pyrite iron disulphide was studied in optB88-vdW, where its second-order elastic constant C33 equals 388 GPa, its second-order elastic constant C44 equals 109 GPa and its second-order elastic constant C66 equals 109 GPa. Experiment gives it a C44 of 109.4 GPa (single crystal, 300 K).
Within vdW-DF2, rock-salt RbI (space group Fm-3m) is found to have a second-order elastic constant C33 of 29.5 GPa, a second-order elastic constant C44 of 2.8 GPa and a second-order elastic constant C66 of 2.8 GPa. When RbI (Fm-3m) is measured, the C44 is 2.78 GPa (cubic, single crystal, 300 K).
Mn3Sn (space group P6_3/mmc, hexagonal) was studied in vdW-DF3-opt2, where its second-order elastic constant C33 equals 249 GPa, its second-order elastic constant C44 equals 33.6 GPa and its second-order elastic constant C66 equals 66.8 GPa. In experiments on it, the C33 is 165.3 GPa (hexagonal kagome, antiferromagnetic, single crystal, 300 K, resonant ultrasound spectroscopy), the C44 is 52 GPa (hexagonal kagome, antiferromagnetic, single crystal, 300 K, resonant ultrasound spectroscopy) and the C66 is 50.8 GPa (hexagonal kagome, antiferromagnetic, single crystal, 300 K, resonant ultrasound spectroscopy).
Within RPBE, alpha-Ti (space group P63/mmc) is found to have a second-order elastic constant C33 of 180 GPa, a second-order elastic constant C44 of 45.5 GPa and a second-order elastic constant C66 of 47.4 GPa. Experiment gives Ti (P63/mmc) a C33 of 181 GPa (hcp), a C44 of 46.5 GPa (experimental value quoted from Landolt-Börnstein) and a C66 of 35.2 GPa (single crystal).
Within DFT-HSE06, wurtzite copper(I) hydride is found to have a second-order elastic constant C33 of 154 GPa, a second-order elastic constant C44 of 39.7 GPa and a second-order elastic constant C66 of 36.8 GPa.
CoBr2 (space group P-3m1) was studied in optB86b-vdW, where its second-order elastic constant C33 equals 29.1 GPa, its second-order elastic constant C44 equals 7.3 GPa and its second-order elastic constant C66 equals 15.3 GPa.
Within B3LYP, otavite (CdCO3) (space group R-3c) is found to have a second-order elastic constant C33 of 101 GPa, a second-order elastic constant C44 of 31.7 GPa and a second-order elastic constant C66 of 43.9 GPa.
Within r2SCAN0, strontianite (SrCO3) (space group Pnma) is found to have a second-order elastic constant C33 of 113 GPa, a second-order elastic constant C44 of 40.1 GPa and a second-order elastic constant C66 of 29.3 GPa.
Within r2SCAN+D4, osmium (space group P6_3/mmc, hexagonal) is found to have a second-order elastic constant C33 of 902 GPa, a second-order elastic constant C44 of 278 GPa and a second-order elastic constant C66 of 278 GPa. Experiment gives it a C33 of 819.9 GPa (single crystal, 300 K), a C44 of 259.2 GPa (single crystal, 300 K) and a C66 of 268 GPa (single crystal).
Within AM05, fluorite CdF2 (space group Fm-3m) is found to have a second-order elastic constant C33 of 176 GPa, a second-order elastic constant C44 of 18.3 GPa and a second-order elastic constant C66 of 18.3 GPa. In the lab, it shows a C44 of 22 GPa (fluorite, single crystal, 295 K).
HgTe (space group F-43m) was studied in r2SCANh, where its second-order elastic constant C33 equals 53.1 GPa, its second-order elastic constant C44 equals 21.6 GPa and its second-order elastic constant C66 equals 21.6 GPa. Experiment gives it a C44 of 21.16 GPa (single crystal, 290 K, ultrasonic).
Within vdW-DF3-opt2, kagome-staircase nickel orthovanadate is found to have a second-order elastic constant C33 of 225 GPa, a second-order elastic constant C44 of 59.3 GPa and a second-order elastic constant C66 of 63.9 GPa.
chalcopyrite ZnSiP2 (space group I-42d) was studied in RPBE, where its second-order elastic constant C33 equals 126 GPa, its second-order elastic constant C44 equals 67.5 GPa and its second-order elastic constant C66 equals 64.8 GPa.
Within PBE+D3, η-TiNi3 (space group P63/mmc) is found to have a second-order elastic constant C33 of 403 GPa, a second-order elastic constant C44 of 94.7 GPa and a second-order elastic constant C66 of 114 GPa.
hafnium tin carbide MAX phase (space group P6_3/mmc, hexagonal) was studied in DFT-r2SCAN, where its second-order elastic constant C33 equals 264 GPa, its second-order elastic constant C44 equals 104 GPa and its second-order elastic constant C66 equals 96.3 GPa.
Within revPBE, gamma-cuprous bromide is found to have a second-order elastic constant C33 of 44.9 GPa, a second-order elastic constant C44 of 17.7 GPa and a second-order elastic constant C66 of 17.7 GPa. When it is measured, the C44 is 14.7 GPa.